First-principles data

HSE06 hybrid DFT gives monoclinic Mg7AuC12 (Cm) (distant dopant pair) a calculated widest gap near the Fermi level of 1.285 eV and a calculated gap between filled and empty levels of 1.285 eV.
RS-DDH gives a Cr_Al center in B1 aluminum nitride (1-in-27 replacement) a calculated widest gap near the Fermi level of 5.072 eV, a calculated gap between filled and empty levels of 5.072 eV, a net spin moment of the cell of 3 μB and a largest spin moment on one atom of 2.581 μB. In experiments on undoped AlN (wurtzite, P63mc), the band gap is 6.0 eV (300 K).
HSE06 hybrid DFT gives Sb substituting for Rh in MgRhF6 (R-3) (1 in 4) a calculated widest gap near the Fermi level of 2.490 eV, a calculated gap between filled and empty levels of 0.055 eV, a net spin moment of the cell of 2 μB and a largest spin moment on one atom of 0.507 μB.
HSE06+D3(BJ) gives a Cl_Te center in tetradymite-type Sb2SeTe2 (1-in-14 replacement) a calculated widest gap near the Fermi level of 0.411 eV and a calculated gap between filled and empty levels of 0.000 eV. Experiment gives undoped Sb2SeTe2 (R-3m) a band gap of 0.34 eV (296 K, optical transmission).
HSE06+D3(BJ) gives monoclinic Ge2S3Se (Cm) a calculated widest gap near the Fermi level of 2.719 eV and a calculated gap between filled and empty levels of 2.719 eV.
HSE06 hybrid DFT predicts that a Ta_Ge center in stannite-type Cu2HgGeS4 (1-in-4 replacement) (remark: doubtful: the moment doesn't fit the electron count, so bands are partly filled on this k-mesh) has a calculated widest gap near the Fermi level of 0.723 eV, a calculated gap between filled and empty levels of 0.000 eV, a net spin moment of the cell of 0.500 μB and a largest spin moment on one atom of 0.310 μB. Measurements on undoped Cu2HgGeS4 (high-temperature orthorhombic, Pmn21) find a band gap of 1.6 eV.
DFT-LDA predicts that a Sb_P center in tetragonal Zn2PBr (I-42d) (1-in-10 replacement) has a calculated widest gap near the Fermi level of 1.423 eV and a calculated gap between filled and empty levels of 1.423 eV.
r2SCAN meta-GGA predicts that a Nb_Ti center in monoclinic BaSrTiSe4 (P2_1/m) (1-in-4 replacement) has a calculated widest gap near the Fermi level of 1.576 eV and a calculated gap between filled and empty levels of 0.431 eV.
HSE06 hybrid DFT gives a Cd_In center in monoclinic InAl5P2As4 (Pm) (1-in-4 replacement) (remark: doubtful: a missing or small moment may come from starting with too little spin, or none) a calculated widest gap near the Fermi level of 1.367 eV, a net spin moment of the cell of 0.000 μB and a largest spin moment on one atom of 0.000 μB.
DD-RSH-CAM predicts that pyrochlore indium disilicate has a calculated widest gap near the Fermi level of 5.257 eV and a calculated gap between filled and empty levels of 5.257 eV.
HSE06 hybrid DFT predicts that a Sb_Bi center in orthorhombic bismuth chromite (1-in-8 replacement) (remark: not the ground state; doubtful: the cells may differ in a second way, such as a distortion that only some of them made, so their differences needn't come from the stated change) has a calculated widest gap near the Fermi level of 3.020 eV and a calculated gap between filled and empty levels of 3.020 eV. Measurements on undoped BiCrO3 (C2/c) find a band gap of 2.7 eV (approximate value).
HSE06 hybrid DFT predicts that cubic SrCaSi (F-43m) has a calculated widest gap near the Fermi level of 0.937 eV and a calculated gap between filled and empty levels of 0.937 eV.